Calculated properties

GaBP2 in P3m1 by r2SCAN -> mean atomic volume 15.8 Å³ per atom
CsCl-type ruthenium monosilicide in Pm-3m by PBEsol -> ΔE_f -0.72 eV per atom [measured: RuSi (phase not stated): formation enthalpy = -67 kJ/mol, or -0.347 eV/atom (298 K)]
HfZrCAs in P3m1 by RPBE -> average DOS within approximately ±0.2 eV of the Fermi level 0.680 states/eV per atom, Fermi-surface average of v_F 2.967 10⁵ m/s
3R-CaGe2 in R-3m by AM05 -> average DOS within approximately ±0.2 eV of the Fermi level 0.186 states/eV per atom, Fermi-surface average of v_F 4.492 10⁵ m/s
zinc-blende AlP in F-43m, +3% biaxial strain in the (001) plane, other dimensions held by PBEsol -> harmonic mean of the directional hole effective masses 0.320 mₑ, strain energy E_s 20.96 meV per atom, mean in-plane stress (negative in compression) 5.156 GPa
NaCl-type mercury(II) sulfide by PBEsol -> computed E_g 0.00 eV [measured: HgS (trigonal): band gap = 2.0 eV (approximate value)]
Al2BAs3 in I-4m2, (110) plane strained biaxially by -0.5% by r2SCAN -> computed smallest direct gap 1.100 eV
AlB2-type vanadium diboride in P6/mmm, [11-20] axis strained uniaxially by +0.75% by AM05 -> average DOS within approximately ±0.2 eV of the Fermi level 0.389 states/eV per atom, Fermi-surface average of v_F 5.025 10⁵ m/s, direction-averaged Drude plasma frequency 6.161 eV, direction-averaged ρλ 7.051 10⁻¹⁶ Ω m², strain energy E_s 0.847 meV per atom, applied uniaxial stress (σ > 0 for tension) 4.878 GPa
TiSiRu2 in P4/mmm by PBEsol -> theoretical density 8.830 g/cm³, average nearest-neighbor distance ⟨d_NN⟩ 2.571 Å, average distance from Ti to its 8 nearest neighbors 2.571 Å, average distance from Si to its 8 nearest neighbors 2.571 Å
Al3P2Sb in P3m1 by HSE06@PBE -> computed E_g 0.80 eV
fluorite-type barium dichloride by PBEsol -> mean atomic volume 31.7 Å³ per atom [measured: volume = 32.95 Å³/atom (diffraction)]
Ga2AlSb3 in I-4m2 by PET-MAD-S 1.6+D3(BJ) (machine-learned potential) -> mean atomic volume 28.6 Å³ per atom
Cu3AgI4 in P-43m by MS2 -> mean atomic volume 28.7 Å³ per atom
YGaN2 in P3m1, (0001) plane strained biaxially by -1% by PBEsol -> isotropic aggregate V_S 2.594 km/s, Debye temperature Θ_D from the average sound velocity 357.5 K
KNa3O2 in Pn-3m by PBEsol -> double refraction (n_e − n_o) 0.000
LiPt in P-6m2 by PBEsol -> mean atomic volume 13.5 Å³ per atom [measured: volume = 13.62 Å³/atom (diffraction)]
pyrite-type gold diantimonide by PBEsol -> cell parameter a 6.671 Å, theoretical density 9.855 g/cm³, average nearest-neighbor distance ⟨d_NN⟩ 2.765 Å [measured: a = 6.658 Å (C2), density = 9.9 g/cm³ (aurostibnite)]
cubic boron monoarsenide by PBE -> computed E_g 1.21 eV [measured: band gap = 1.82 eV (zincblende)]
CaAlSiH in P3m1 by PBEsol -> mean atomic volume 16.7 Å³ per atom
bcc elemental tantalum, (001) plane strained biaxially by +1.5% by PBEsol -> average DOS within approximately ±0.2 eV of the Fermi level 1.333 states/eV per atom, Fermi-surface average of v_F 5.972 10⁵ m/s, direction-averaged Drude plasma frequency 8.944 eV, basal-plane Drude plasma energy ħω_p 8.813 eV, intraband plasma energy for polarisation parallel to the c axis 9.203 eV, direction-averaged ρλ 4.178 10⁻¹⁶ Ω m² [measured: unstrained Ta (Im-3m): plasma energy = 6.2 eV, plasma energy = 7.2 eV (295 K, Drude fit)]
Zn2SeTe in P-4m2 by LDA -> mean atomic volume 24.0 Å³ per atom
GeSiC2 in R3m, (0001) plane strained biaxially by +2% by PBEsol -> wavenumber of the lowest-lying optical phonon at the Brillouin zone centre (negative if imaginary) 162.3 cm^-1, isotropic average of the lattice thermal conductivity tensor at 300 K 144.1 W m⁻¹ K⁻¹, κ_ph(300 K) perpendicular to the c axis 165.2 W m⁻¹ K⁻¹, mean phonon thermal conductivity κ_ph at 300 K, excluding phonon-isotope scattering 183.8 W m⁻¹ K⁻¹
NbPd2 in Immm by optB88-vdW -> average DOS within approximately ±0.2 eV of the Fermi level 0.630 states/eV per atom, Fermi-surface average of v_F 5.421 10⁵ m/s
NaZnSb (sodium zinc antimonide) in P4/nmm, pressure: 3 GPa by PBEsol -> average DOS within approximately ±0.2 eV of the Fermi level 0.087 states/eV per atom, direction-averaged Drude plasma frequency 1.718 eV, basal-plane Drude plasma energy ħω_p 2.066 eV, intraband plasma energy for polarisation parallel to the c axis 0.563 eV, direction-averaged ρλ 90.16 10⁻¹⁶ Ω m², resistivity–mean free path product in the basal plane 64.96 10⁻¹⁶ Ω m²